At the PBE level, monoclinic Cd2InO6V in C2/m (uniaxial [001] strain of +1%) shows a calculated band gap of 1.24 eV.
At the HSE06@PBE level, α-HgI2 shows a calculated smallest direct gap of 1.944 eV. In experiments on it, the band gap is 2.13 eV (tetragonal, 298 K).
According to LDA+U, CsFeBr4 in P4/mmm has a net moment of 0.00 μB per atom.
According to LDA, Ge3N4 in P31c (+1.2% uniaxial strain along [0001]) has a hole mass (harmonic mean over directions) of 1.437 m_e.
At the MEAM (force field) level, orthorhombic Co2Ni5 in Immm shows a bulk modulus of 197 GPa.
According to rev-vdW-DF2, PtTe2 in P-3m1 (remark: without LO-TO splitting) has a top optical phonon of 165 cm⁻¹.
At the PBEsol level, rhombohedral BiFeO3 in R3c (+3.6% biaxial strain in the (0001) plane) shows a largest spin moment on one atom of 3.653 μB and a mean in-plane stress, positive in tension of 10.05 GPa. Experiment gives unstrained BiFeO3 (perovskite, R3c) an ordered moment of 3.7 μB (for Fe, neutron diffraction).
According to SevenNet-0+D3(BJ) (machine-learned potential), γ-InSe in R3m (uniaxial [0001] strain of -2%) has a volume of 29.4 Å³ per atom.
According to r2SCAN+rVV10, a 2D sheet of In6S5Te (ε = +1.5% along the shortest lattice translation, zero transverse strain) (remark: doubtful) has an electron affinity of 4.30 eV.
At the HSE06@PBE level, a sheet of GeSb2Te4 (remark: doubtful) shows an ionization potential of 5.27 eV.
According to PBEsol, CoNiCuAl in F-43m (remark: not the ground state) has a net moment of 0.25 μB per atom.
According to PBEsol, rock-salt EuS in Fm-3m (+1.6% uniaxial strain along [111]) has a mean Fermi velocity of 1.475 10⁵ m/s and a largest spin moment on one atom of 6.752 μB.
At the PBEsol level, CSiO4 in P21 shows a mean distance from the C site to its 4 nearest neighbours of 1.400 Å.
According to PBEsol, trigonal Ge7Si in P3m1 (uniaxially strained by -2.25% along [11-20], zero transverse strain) has a mean distance to the nearest neighbour of 2.418 Å, a shortest distance from Ge to its first shell of neighbours of 2.404 Å and a longest distance from Ge to its first shell of neighbours of 2.462 Å.
According to SevenNet-0 (machine-learned potential), tetragonal MnSe in I-4m2 (under biaxial strain of -2.4% in the (110) plane) (remark: doubtful) has a volume of 26.0 Å³ per atom. When unstrained MnSe (P63mc) is measured, the volume is 24.70 Å³/atom (diffraction).
According to PBEsol, monoclinic O5Pb2W in C2/m has a lowest optical phonon at the zone centre (negative if imaginary) of 24.74 cm⁻¹, a mean electronic relative permittivity of 4.553 and a long-wavelength refractive index (mean over directions) of 2.134.
At the r²SCAN level, VTaNbC3 in P-3m1 (P-3m1 order with 0% unlike pairs) shows a density of 9.530 g/cm³, a mean distance to the nearest neighbour of 2.178 Å, a lattice constant a of 3.103 Å and a lattice constant c of 15.08 Å.
According to PET-OMat-S (machine-learned potential), rhombohedral C7HfTa4W2 in R3m (under biaxial strain of -1.5% in the (0001) plane) has an energy relative to the unstrained cell of 8.591 meV/atom and a mean in-plane stress, positive in tension of -8.153 GPa.
According to PBE, rhombohedral Fe8TiZr3 in R3m has a net moment of 1.01 μB per atom.
According to PET-MAD-S 1.6 (machine-learned potential), Ge3Si3N8 in Pm (+1.6% biaxial strain in the (010) plane, other dimensions held) has an energy relative to the unstrained cell of 9.375 meV/atom and a mean in-plane stress, positive in tension of 8.017 GPa.
At the PBE level, Zr2NbCN2 in P-3m1 (on the lattice of Zr2VCN2) shows a resistivity times mean free path, ρλ (along c) of 11.38 10⁻¹⁶ Ω m².
According to PBE, RuFeTe2Se2 in P2/m (+0.5% biaxial strain in the (100) plane) (remark: doubtful: the gap is so narrow that the bands may be crossed or inverted) has a calculated smallest direct gap of 0.483 eV.
According to HSE06@PBE, trigonal Ga4SeTe3 in P3m1 (uniaxial [0001] strain of +2%) has a calculated band gap of 1.06 eV.
At the PBEsol level, rhombohedral Pb5SSe2Te2 in R3m (remark: doubtful) shows a hole mass (harmonic mean over directions) of 0.107 m_e.
At the PW91 level, rhombohedral GeN2Si in R3m shows a calculated smallest direct gap of 2.207 eV.
At the PBEsol level, InAl2PAs2 in I-4m2 (at 0.5 GPa) shows a mean electron mass of 0.11 electron masses.
At the r²SCAN level, orthorhombic GaIn2Sb3 in Imm2 shows a volume of 33.0 Å³ per atom.
According to PBE, Ga3AlP3As in Cm (+3% biaxial strain in the (001) plane) has a lattice constant a of 13.44 Å, a lattice constant b of 4.053 Å, a lattice constant c of 6.706 Å, a density of 3.748 g/cm³, a mean distance to the nearest neighbour of 2.416 Å and a shortest distance from P to its first shell of neighbours of 2.384 Å.
At the LDA level, rhombohedral Cl4PbSr in R-3m (uniaxial [11-20] strain of +4.5%) shows a calculated band gap of 4.12 eV.
According to PBEsol, orthorhombic NbW in Cmmm has a volume of 16.4 Å³ per atom.
According to r²SCAN, MgZnAl4O8 in F-43m has a volume of 9.4 Å³ per atom.
At the PBE level, cubic B6Cr8Ni12Sn3 in Fm-3m shows a volume of 10.9 Å³ per atom.